1. Nb-Co compound NbCo2 in Fd-3m: SevenNet-0 (machine-learned potential) formation energy -0.2 eV per atom [measured: formation enthalpy = -0.198 eV/atom (298 K)]
2. barium strontium magnesium arsenide BaSrMg4As4 in P-3m1: PET-MAD-S 1.6 (machine-learned potential) formation energy -1.2 eV per atom
3. InAl3O6 in R3: PBEsol formation energy -2.7 eV per atom
4. Sn4SSe2Te in Pm: MS2 (remark: doubtful: it includes the strain energy of another functional's geometry) formation energy -0.4 eV per atom
5. SrTiO2Se in Pmm2: r2SCAN formation energy -2.6 eV per atom
6. delta′-Ti2N: rev-vdW-DF2 (remark: doubtful: it includes the strain energy of another functional's geometry) formation energy -1.5 eV per atom [measured: Ti2N (P42/mnm): formation enthalpy = -397.4 kJ/mol (handbook value quoted as experimental)]
7. silver cadmium aluminum telluride AgCd2AlTe4 in Amm2: SCAN (remark: doubtful: it includes the strain energy of another functional's geometry) formation energy -0.4 eV per atom
8. tin silicide SnSi5 in P-6m2: r2SCAN formation energy 0.1 eV per atom
9. potassium iron sulfide KFe2S6 in Fd-3m: MACE-MPA-0 (machine-learned potential) (remark: not the ground state) formation energy -0.2 eV per atom
10. gallium aluminum arsenide Ga2Al5As7 in C2, C2 atomic arrangement with 48% mixed pairs: PBEsol formation energy -0.4 eV per atom
11. Hf2ZrCN2 in C2, C2 order: PBE formation energy -1.6 eV per atom
12. lanthanum iron aluminum oxide LaFeAl2O6 in Fm-3m: r2SCAN (remark: not the ground state; doubtful: it includes the strain energy of another functional's geometry) formation energy -2.7 eV per atom
13. PbCd4SeTe4 in R3m: MACE-MPA-0 (machine-learned potential) formation energy -0.5 eV per atom
14. Fe-Pt compound FePt in R-3m: PBEsol formation energy -0.1 eV per atom [measured: FePt (P4/mmm): formation enthalpy = -45.9 kJ/mol (give or take 0.02)]
15. In4GaAsSb4 in R-3m: SCAN (remark: doubtful: it includes the strain energy of another functional's geometry) formation energy 0.0 eV per atom
16. γ-Ge3N4 in Fd-3m: PBE formation energy 0.1 eV per atom [measured: Ge3N4 (phase not stated): formation enthalpy = -15.1 kcal/mol, or -0.0935 eV/atom (298 K)]
17. PbSi2N4 in P2_1/m: RPBE (remark: doubtful: it includes the strain energy of another functional's geometry) formation energy -0.1 eV per atom
18. Ti4CrFe2Ir in R3m: SevenNet-0 (machine-learned potential) formation energy -0.5 eV per atom
19. HfSiC2 in P6_3mc: optB86b-vdW formation energy -0.1 eV per atom
20. Al2Ga2SbBi3 in Pm: optB88-vdW formation energy 0.0 eV per atom
21. vanadium tin niobium telluride VSn2NbTe8 in P2/m: PBE (remark: doubtful: it includes the strain energy of another functional's geometry) formation energy -0.1 eV per atom
22. ordered Ge0.125Si0.875 in P-43m: PET-OMAD-S (machine-learned potential) formation energy 0.0 eV per atom
23. Mo-Mn-Fe compound Mo2MnFe in P4/mmm: PBEsol formation energy 0.2 eV per atom
24. Ga4AlAsPSb3 in Cm: PET-MAD-S 1.6+D3(BJ) (machine-learned potential) formation energy -0.3 eV per atom
25. SnTiSi2O8 in I-4m2: SevenNet-l3i5 (machine-learned potential) formation energy -2.4 eV per atom
26. bismuth antimonide Bi3Sb5 in Cm, Cm atomic arrangement with 42% mixed pairs: SevenNet-l3i5 (machine-learned potential) formation energy 0.0 eV per atom
27. Ga7As3PSb3 in P1: PET-OMat-S+D3(BJ) (machine-learned potential) formation energy -0.2 eV per atom
28. scandium aluminum nitride Sc2AlN3 in P4/mmm: PET-MAD-S 1.6 (machine-learned potential) formation energy -1.9 eV per atom
29. barium lanthanum tantalum oxide Ba2LaTaO6 in P4/mmm: PBE (remark: doubtful: it includes the strain energy of another functional's geometry) formation energy -2.8 eV per atom
30. SbB3N4 in P-6m2: rev-vdW-DF2 formation energy 1.1 eV per atom
31. Ti6CN5 in C2/m: PBEsol formation energy -1.8 eV per atom
32. 1T-PdTe2: PET-MAD-S 1.6 (machine-learned potential) (remark: doubtful: it includes the strain energy of another functional's geometry) formation energy -0.3 eV per atom [measured: formation enthalpy = -75.75 kJ/mol (298.15 K, solution calorimetry)]